Simulation summary

## EuBi3 (P4/mmm), +1.5% biaxial strain in the (001) plane
PBEsol results
cell volume per atom: 30.0 A^3/atom

## SnS, sheet, -0.75% biaxial strain in its plane
PET-OMat-S (machine-learned potential) results
strain energy: 0.721 meV atom⁻¹
mean in-plane 2D stress (positive = tensile): -0.360 N/m

## α-CsReO4
vdW-DF results
remark: doubtful
hole effective mass (harmonic mean over directions): 4.000 mₑ

## orthorhombic ordered Sn0.25Si0.75O2 (Immm, no. 71)
PBEsol results
density: 5.122 g/cm3
average nearest-neighbour interatomic distance: 1.804 Å
a-axis lattice constant: 5.661 Å
b-axis length: 6.058 Å
unit-cell edge length c: 6.257 Å
mean Si-site bond distance (CN = 6): 1.819 Å

## rhombohedral GeSb2S4 (R3m, no. 160), [0001] axis strained uniaxially by -1%
LDA results
cell volume per atom: 21.5 A^3/atom

## Ta3Ti5Si8 (Pmm2)
PET-OMat-S (machine-learned potential) results
arithmetic mean of the Voigt and Reuss shear moduli: 51.66 GPa
E_VRH: 137.2 GPa

## rhombohedral Sm2YCdZn4 (R-3m, no. 166)
LDA results
a-axis lattice constant: 4.854 Å
unit-cell edge length c: 24.01 Å
density: 7.762 g/cm3
average nearest-neighbour interatomic distance: 2.951 Å
shortest center-to-vertex distance in the Y coordination polyhedron: 2.990 Å
first-shell Y bond distance (max.): 3.012 Å

## monoclinic ordered CdSe0.4Te0.6 (Cm, no. 8)
PBE results
a-axis lattice constant: 15.13 Å
b-axis length: 4.568 Å
unit-cell edge length c: 11.17 Å
density: 5.460 g/cm3
average nearest-neighbour interatomic distance: 2.742 Å
angle β between the conventional lattice vectors a and c: 119.7 °

## hexagonal ordered W0.75Mo0.25S2 (P-6m2, no. 187), at p = 1.5 GPa
GFN1-xTB (tight binding) results
hole effective mass (harmonic mean over directions): 0.644 mₑ

## α-SnO (P4/nmm)
r2SCAN+rVV10 results
remark: without LO-TO splitting
ω_max(Γ): 479 cm⁻¹

## monoclinic ordered Al0.75Ga0.25N (Pm, no. 6)
HSE06 results
calculated band-gap energy: 4.74 eV
measured: Al0.75Ga0.25N (alloy, P63mc): band gap = 5.2 eV (film, doped, 295 K, photoluminescence)

## MgZnW2O8 (P2)
PBE results
remark: without LO-TO splitting
ω_max(Γ): 872 cm⁻¹

## ZrSeTe, two-dimensional crystal, both in-plane lattice constants changed by -1%
PBE results
WF: 4.92 eV

## orthorhombic Ba2ZrTiO6 (Pmm2, no. 25), relaxed from Pm
r2SCAN results
remark: doubtful: it includes the strain energy of another functional's geometry
E_f: -3.51 eV atom⁻¹

## monoclinic Sb2As2Se3Te3 (Pm, no. 6), [100] axis strained uniaxially by +2.4%
PET-OMAD-S+D3(BJ) (machine-learned potential) results
strain energy: 1.464 meV atom⁻¹
uniaxial stress σ (positive in tension): 0.758 GPa

## Hf4ZrC5 (I4/mmm), +0.75% biaxial strain in the (001) plane
PBE results
mean density of states in a window of roughly ±0.2 eV centred on E_F: 0.135 states/eV per atom
strain energy: 2.384 meV atom⁻¹
mean in-plane stress σ_∥ (positive = tensile): 4.067 GPa

## LiFeP2O7 (P21), spins ferromagnetic
AM05 results
magnetic moment per atom: 0.45 μB/atom

## CrFeBr6, sheet, +1.6% biaxial strain in its plane
PBE results
remark: not the ground state
ionization potential (IP): 6.59 eV

## hexagonal Ti4ZnSnC2 (P-6m2, no. 187)
PBEsol results
calculated band-gap energy: 0.00 eV

## monoclinic ordered Sn0.375Ge0.625 (Pm, no. 6), at p = 0.5 GPa
vdW-DF-cx results
cell volume per atom: 27.9 A^3/atom

## orthorhombic EuNdSi9 (Pmmn, no. 59)
PBE+U results
cell volume per atom: 19.5 A^3/atom

## hexagonal MoIr (P-6m2, no. 187)
PBEsol results
mean density of states in a window of roughly ±0.2 eV centred on E_F: 0.761 states/eV per atom
avg. Fermi velocity v_F: 5.892 10⁵ m/s

## orthorhombic Pb2CuO3 (Immm, no. 71)
PBEsol results
calculated band-gap energy: 0.00 eV

## rhombohedral TaNb2MoCo8 (R3m, no. 160)
MACE-MPA-0 (machine-learned potential) results
elastic constant C44: 74.63 GPa

## hexagonal Nb5C6 (P6_3/mcm, no. 193)
SevenNet-l3i5 (machine-learned potential) results
E_f: -0.04 eV atom⁻¹

## H2Sb2HfO6 (P-3m1)
LDA+U results
calculated smallest direct gap: 2.922 eV

## rhombohedral NiO (R-3m, no. 166)
PBE results
a-axis lattice constant: 2.970 Å
unit-cell edge length c: 7.229 Å
density: 6.738 g/cm3
average nearest-neighbour interatomic distance: 2.096 Å
measured: a = 2.956, c = 7.228 Å (trigonally distorted rock salt, hexagonal setting, powder X-ray diffraction), density = 6.79 g/cm³ (trigonal, 296 K, X-ray density)

## 2H-GaSb
r2SCAN+D3(BJ) results
cell volume per atom: 28.3 A^3/atom

## orthorhombic EuRe2AlC (Cmcm, no. 63)
PBE+U results
a-axis lattice constant: 4.196 Å
b-axis length: 10.59 Å
unit-cell edge length c: 7.630 Å

## trigonal AlB2As3 (P3m1, no. 156)
r2SCAN results
arithmetic mean of the Voigt and Reuss shear moduli: 80.88 GPa
E_VRH: 193.2 GPa
elastic constant C11: 213.7 GPa
elastic constant C12: 42.22 GPa
elastic constant C13: 42.41 GPa

## tetragonal KScFe2O4 (P4/mmm, no. 123)
PBE results
magnetic moment per atom: 0.77 μB/atom

## ZrGeSi2O8 (C2), C2 order with 50% unlike pairs
PBEsol results
E_f: -2.64 eV atom⁻¹